{"compound": "CdMgTe7Zn5", "space_group": "R3m", "method": "MACE-MPA-0 (machine-learned potential)", "volume [Å³/atom]": 31}
{"compound": "Ir2MgMo", "space_group": "P4/mmm", "method": "TM", "volume [Å³/atom]": 15}
{"compound": "ordered Ta0.5Nb0.5As0.5P0.5", "space_group": "Pmm2", "method": "HSE06", "volume [Å³/atom]": 16}
{"compound": "AgF4Lu", "space_group": "P4/mmm", "method": "PBEsol", "volume [Å³/atom]": 14}
{"compound": "MoNb2Ti", "space_group": "F-43m", "method": "LDA", "volume [Å³/atom]": 16}
{"compound": "Cu2Rh", "space_group": "I4/mmm", "method": "HSE06", "volume [Å³/atom]": 13}
{"compound": "Cs2H5KOZr", "space_group": "I4mm", "method": "PBEsol", "volume [Å³/atom]": 20}
{"compound": "calcium scandate", "space_group": "Fd-3m", "method": "rigid-ion Morse (force field)", "volume [Å³/atom]": 14, "measured": "CaSc2O4 (Pnma): volume = 12.20 Å³/atom (diffraction)"}
{"compound": "Hf4N2AsTe", "space_group": "P-6m2", "method": "r2SCAN", "volume [Å³/atom]": 16}
{"compound": "cesium hexafluoroosmate(V)", "space_group": "R-3", "system": "+1.5% strain applied along the [1-100] axis", "method": "PET-OMat-S (machine-learned potential)", "volume [Å³/atom]": 20}
{"compound": "Hf2ZrGa3", "space_group": "Cmmm", "system": "+0.75% biaxial strain in the (001) plane", "method": "MACE-MPA-0 (machine-learned potential)", "volume [Å³/atom]": 19}
{"compound": "Nb2SbTi", "space_group": "Ama2", "method": "PET-OMat-S (machine-learned potential)", "volume [Å³/atom]": 18}
{"compound": "ordered Ga0.5Al0.5N", "space_group": "Pmn2_1", "system": "(001) biaxial strain, ε = -1.5%", "method": "PET-OMat-S (machine-learned potential)", "volume [Å³/atom]": 11}
{"compound": "ordered GaSe0.75S1.25", "space_group": "P1", "method": "r2SCAN", "volume [Å³/atom]": 24}
{"compound": "Be5CdS5Se", "space_group": "P3m1", "method": "optB86b-vdW", "volume [Å³/atom]": 16}
{"compound": "Ta2WB6", "space_group": "R-3m", "method": "r2SCAN", "volume [Å³/atom]": 9}
{"compound": "CaCdO2", "space_group": "R-3m", "method": "PBEsol", "volume [Å³/atom]": 13}
{"compound": "ordered Cd0.4Zn0.6O", "space_group": "Cm", "method": "r2SCAN", "volume [Å³/atom]": 13}
{"compound": "CGaOY", "space_group": "R-3m", "system": "-1.5% strain applied along the [1-100] axis", "method": "CHGNet 0.3.0 (machine-learned potential)", "volume [Å³/atom]": 14}
{"compound": "Mg4Hg2Se4TeS", "space_group": "Cm", "method": "PBEsol", "volume [Å³/atom]": 27}
{"compound": "ordered Ba0.5Ca0.5Se3", "space_group": "Amm2", "method": "r2SCAN", "volume [Å³/atom]": 31}
{"compound": "anatase TiO2", "space_group": "I41/amd", "system": "+1.5% uniaxial strain along [100]", "method": "PET-MAD-S 1.6+D3(BJ) (machine-learned potential)", "volume [Å³/atom]": 11, "measured": "unstrained TiO2 (I41/amd): volume = 11.37 Å³/atom (298 K, diffraction)"}
{"compound": "Ca2O3Sr", "space_group": "P-3m1", "system": "P = 3 GPa", "method": "PBEsol", "volume [Å³/atom]": 14}
{"compound": "Mn5Pt", "space_group": "Cmmm", "method": "PET-OMat-S (machine-learned potential)", "volume [Å³/atom]": 13}